DFT results

We ran DD-r2SCANH with spin-orbit coupling on KAu(IO3)4 (C2) and found that its theoretical VBM–CBM gap is 4.7 eV.

We ran hybrid DFT (HSE06) on NaI2O4F3 (C2/m) and found that its mean atomic volume is 16 Å3/atom.

When K2Cu2ThS4 (C2/m) is calculated with hybrid DFT (HSE06), the theoretical VBM–CBM gap is 1.9 eV. Experimentally, it has an optical gap of 2.17 eV (at an unstated temperature, by optical spectroscopy).

We ran hybrid DFT (HSE06) on Cs4PbSF4 (Cm) and found that its theoretical VBM–CBM gap is 1.9 eV.

When La3Th5P8 (R-3m) is calculated with DFT (r2SCAN), the crystallographic density D_x is 7.24 g cm⁻³, the energy relative to the most stable decomposition products is 2 meV/atom, the cohesive energy is 6.08 eV atom⁻¹ and the electronic density of states at the Fermi level N(E_F) is 0.44 per eV per atom.

When lanthanum sesquicarbide (C2/m) is calculated with r2SCAN+rVV10, the enthalpy of formation is -0.3 eV atom⁻¹.

We ran r2SCAN+rVV10 with independent particles and HSE06's gap, at long wavelengths on sulvanite-type copper tantalum telluride (gap: HSE06, wavelength: 1550, thickness: 500) and found that its n(0) (IPA) is 3.05 and its long-wavelength birefringence in the independent-particle approximation is 0.000.

We ran DFT (r2SCAN) on KSrNbO4 (P4/nmm) and found that its enthalpy of formation is -2.9 eV atom⁻¹.

We ran DFT (r2SCAN) on hexagonal BiPO4 (P3121) and found that its magnetic moment is 0.0 μB per atom.

We ran DFT (r2SCAN) on SrPd3In2 (P6mm) and found that its enthalpy of formation is -0.7 eV atom⁻¹.

We ran DFT (r2SCAN) on hexagonal pentamolybdenum trisilicide and found that its mean atomic volume is 14 Å3/atom. When Mo5Si3 (I4/mcm) is measured, the volume is 14.17 Å³/atom (diffraction).

We ran a calculation of effective masses (r2SCAN on LDA's structure, without spin-orbit coupling) on Cs2Sn2O3 (R-3m) and found that its effective hole mass m_h* along the direction of smallest mass is 0.23 m_0, its largest principal effective mass of holes is 0.30 m_0, its m*_DOS,h is 0.24 m_0, its vertical energy spacing from the valence band edge to the next band below is 2.25 eV, its smallest separation ΔE_min to the next band for near-edge hole states is 2.15 eV and its max(⟨m_e*⟩, ⟨m_h*⟩) is 0.42 m_0.

When ZnSnS2 (Pnma) is calculated with DFT (r2SCAN), the ε_∞ is 7.74, the lowest optical phonon frequency at Γ is 37 cm-1 and the frequency of the highest optical mode at the Γ point (LO–TO splitting included) is 345 cm-1.

We ran HSE06+D3 on Hg3ZrS2Cl6 (P2_1/c) and found that its enthalpy of formation is -1.2 eV atom⁻¹.

We ran r2SCAN+rVV10 on Cs3Mn2GeCl9 (R3m) and found that its magnetic moment is 0.0 μB per atom.

When CsHf(OH)5 (P-1) is calculated with hybrid DFT (HSE06), the theoretical VBM–CBM gap is 5.8 eV.

When KB2F7 (C2) is calculated with r2SCAN+rVV10, the mean atomic volume is 13 Å3/atom.

When CaZn4Al2Ge2 (P4/mmm) is calculated with DFT (r2SCAN), the crystallographic density D_x is 5.31 g cm⁻³, the cohesive energy is 2.69 eV atom⁻¹ and the electronic density of states at the Fermi level N(E_F) is 0.273 per eV per atom.

When BaLa2SiN4 (I-42d) is calculated with DFT (r2SCAN), the enthalpy of formation is -1.3 eV atom⁻¹.

When Pd5InSb (P4/mmm) is calculated with DFT (PBE), the magnetic moment is 0.0 μB per atom.

When ScGeS3 (R-3) is calculated with r2SCAN+rVV10, the highest Γ-point phonon frequency without LO–TO splitting is 385 cm-1, the strongest Raman mode frequency is 305 cm-1, the absolute Raman efficiency of the dominant line at wavenumbers greater than 50 cm⁻¹ is 3262.2 10⁻⁹ per cm and steradian, the total Raman efficiency S_tot for shifts above 50 cm⁻¹ without LO lines is 8214.7 10⁻⁹ per cm and steradian and the Raman peak area ratio A_strongest/A_total for non-LO modes above 50 cm⁻¹ is 40 %.

We ran r2SCAN+rVV10 on NdB2N2Br3 (Pma2) and found that its mean atomic volume is 21 Å3/atom.

We ran DFT (r2SCAN) on Ti3WRe (R3m) and found that its theoretical VBM–CBM gap is 0.0 eV.

We ran DFT (r2SCAN) on NaAgSb (P4/nmm) and found that its crystallographic density D_x is 5.65 g cm⁻³, its energy relative to the most stable decomposition products is 36 meV/atom, its cohesive energy is 2.43 eV atom⁻¹ and its electronic density of states at the Fermi level N(E_F) is 0.40 per eV per atom.